Simulation summary

B3LYP predicts that SnGeTe2 [R-3m] has a theoretical Eg of 0.81 eV.

HSE06@PBE gives trigonal MgZnO2 [P3m1] ([11-20] axis strained uniaxially by -2.4%) a theoretical Eg of 3.42 eV. Experiment gives MgZnO2 (alloy, P63mc) a band gap of 4.5 eV (film).

HSEsol predicts that In3PAs2 [P3m1] has a theoretical Eg of 0.60 eV. In experiments on In3PAs2 (alloy, F-43m), the band gap is 0.7 eV (0 K, transmission edge and photoluminescence).

DFT-HSE06 predicts that monoclinic In8P5Sb3 [Pm] (remark: doubtful: the step to a band edge, which was taken from another method's bands, may not hold here) has a theoretical Eg of 0.00 eV.

DFT-PBEsol predicts that orthorhombic HfMoNbN3 [Imm2] (at p = 16 GPa) has a theoretical Eg of 0.00 eV.

DFT-r2SCAN predicts that monoclinic Nb2CN [C2/m] has a theoretical Eg of 0.00 eV.

DFT-PBEsol predicts that monoclinic Cd2SiMoO7 [Cm] ([010] axis strained uniaxially by -3%) has a theoretical Eg of 2.27 eV.

optB88-vdW predicts that NbP [I41md] (+3% uniaxial strain along [001], other dimensions held) has a theoretical Eg of 0.00 eV. In the lab, unstrained NbP (non-centrosymmetric tetragonal, I41md) shows a band gap of 0 eV (metallic, no gap).

DFT-PBEsol predicts that tetragonal NbCoAl2 [P4/mmm] (alternating spin-up and spin-down (100) planes) has a theoretical Eg of 0.00 eV.

DFT-r2SCAN predicts that trigonal YLuO3 [P3m1] ((0001) in-plane biaxial strain of -1%) has a theoretical Eg of 4.81 eV.

GW (G₀W₀@PBE) predicts that wurtzite BN ((0001) in-plane biaxial strain of -0.75%) has a theoretical Eg of 6.69 eV. In experiments on unstrained BN (hexagonal, P63/mmc), the band gap is 6.4 eV (approximate).

DFT-PBEsol predicts that InGa4AlP6 [P3m1] has a theoretical Eg of 0.95 eV.

HSE06@PBE predicts that a 2D slab of SnGeS2Se2 (+2% uniaxial strain along the shortest lattice vector, other dimensions fixed) has a theoretical Eg of 0.97 eV.

SCAN predicts that trigonal HfZrN2 [P-3m1] (in the unit cell of HfMoN2) has a theoretical Eg of 0.00 eV.

HSE03 predicts that cubic BaCaTi2O6 [Fm-3m] has a theoretical Eg of 3.06 eV.

DFT-PBEsol predicts that monoclinic PdNiGeSi [Pm] ((001) in-plane biaxial strain of +1.5%) has a theoretical Eg of 0.00 eV.

SCAN gives high quartz (SiO2) a theoretical Eg of 6.23 eV. Measurements on SiO2 (phase not stated) find a band gap of 9.0 eV (300 K).

DFT-HSE06 predicts that tetragonal In2PAs [P-4m2] ((001) in-plane biaxial strain of +1%) has a theoretical Eg of 0.62 eV.

PBE+D3(BJ) predicts that rhombohedral Mg5Zn3O8 [R3m] has a theoretical Eg of 2.35 eV.

DFT-r2SCAN gives NiAs-type NiBi (+2% axial strain along [0001] at fixed cross-section) a theoretical Eg of 0.00 eV. Measurements on unstrained NiBi (B8_1, P63/mmc) find a band gap of 0 eV (a metal, no gap).

DFT-PBE predicts that monoclinic SnSiO4 [P2] ((001) in-plane biaxial strain of -1%) has a theoretical Eg of 2.63 eV.

r2SCAN+D4 predicts that CdHgSe2 [P3m1] (remark: doubtful: the gap is so narrow that the bands may be crossed or inverted) has a theoretical Eg of 0.09 eV.

DFT-PBEsol gives Hf2ZrTiO8 [Pm] (+1.5% biaxial strain in the (001) plane) a theoretical Eg of 3.01 eV.

DFT-r2SCAN gives hexagonal HgIn [P-6m2] a theoretical Eg of 0.00 eV. When HgIn (R-3m) is measured, the band gap is 0 eV (a metal, no gap).